copper monoxide (P3m1, no. 156)
functional: PBEsol
atomic volume: 11.1 Å3/atom
lab value: CuO (C2/c): volume = 10.13 Å³/atom (diffraction)

HgTe (F-43m), -2% biaxial strain in the (110) plane
functional: PET-MAD-S 1.6 (machine-learned potential)
atomic volume: 34.9 Å3/atom
lab value: unstrained HgTe (F-43m): volume = 33.50 Å³/atom (diffraction)

trimanganese silicide (Pm-3n, no. 223)
functional: SevenNet-0 (machine-learned potential)
atomic volume: 11.0 Å3/atom
lab value: Mn3Si (Fm-3m): volume = 11.71 Å³/atom (diffraction)

BiIn2Ni5 (I4/mmm, no. 139)
functional: PET-OMat-S (machine-learned potential)
atomic volume: 15.0 Å3/atom